Compound, Symmetry, Case, Functional, Remark, Result, expt.
ScTiMn4, F-43m, -1% biaxial strain in the (111) plane, r²SCAN, doubtful, volume 13.5 Å^3/atom, -
SrInClBr2, P21/m, -, WC, doubtful: it includes the strain energy of another functional's geometry, ΔEf -1.71 eV atom⁻¹, -
nitrogen, C2221, -, HSE06+D3, -, calculated Eg 9.55 eV, "N2 (Pa-3): optical gap 8.5 eV (film, 6 K, VUV absorption)"
Ag2HgSiTe4, Pmn21, -, PBEsol, -, volume 30.5 Å^3/atom, -
TiMo2Pt, P42/mmc, -, PBEsol, -, calculated Eg 0.00 eV, -
Mo7Ir, Pm-3, -, LDA, -, volume 15.0 Å^3/atom, -
AgSn2, Fm-3m, -0.8% biaxial strain in the (111) plane, vdW-DF, without LO-TO splitting, highest optical phonon frequency at Γ 110 cm-1, -
Sr2RuZnO6, C2/m, -, MACE-MPA-0 (machine-learned potential), without LO-TO splitting, highest optical phonon frequency at Γ 688 cm-1, -
CaAuSi, P-6m2, on the lattice of SrAuSi, PBEsol, -, basal-plane ρe-ph at room temperature 15.45 μΩ-cm; ρph(300 K) along c 57.06 μΩ-cm; total EPC strength λ 0.473; electronic mean free path ℓ at room temperature 7.154 nm, -
Hf3PdAg2, P4/mmm, -, TM, -, calculated Eg 0.00 eV, -
FrCdCl3, Pm-3m, -, r²SCAN, -, cell length a 5.285 Å; crystallographic density Dx 4.970 g/cm3; average nearest-neighbor distance 2.861 Å; minimum distance from Cd to its nearest neighbors 2.642 Å; longest Cd bond length in the first coordination shell 2.642 Å, -
MgB2SeS3, Cm, +1.5% biaxial strain in the (100) plane, LDA, -, energy relative to the unstrained structure 2.673 meV atom⁻¹; mean in-plane normal stress in the tension-positive convention 1.745 GPa, -
VGaF6, R-3, +1.5% biaxial strain in the (0001) plane, PBEsol, -, maximum spin magnetic moment on a single atom 1.613 μ_B; energy relative to the unstrained structure 0.675 meV atom⁻¹; mean in-plane normal stress in the tension-positive convention 0.575 GPa, -
Ba2Te2SeS, P1, +1.2% biaxial strain in the (001) plane, vdW-DF, -, energy relative to the unstrained structure 1.597 meV atom⁻¹; mean in-plane normal stress in the tension-positive convention 0.537 GPa, -
Ir2Cu2Ni, C2/m, -, PBEsol+DMFT, -, largest long-lived d-shell local moment in the paramagnetic state 0.272 μ_B; maximum short-time (τ = 0) d-shell moment 1.016 μ_B; quasiparticle mass enhancement 1.438, -
h-boron nitride, -, +1.2% shear strain between [11-20] and [0001], r2SCAN+rVV10, -, wavenumber of the lowest-lying optical phonon at the Brillouin zone centre (negative if imaginary) 52.74 cm-1, -